Computed values

[HSE06] barium nitride Ba₃N (space group Cmme, orthorhombic): computed energy gap = 0.00 eV [expt.: Ba3N (P63/mcm): band gap = 0 eV (metallic, no gap)]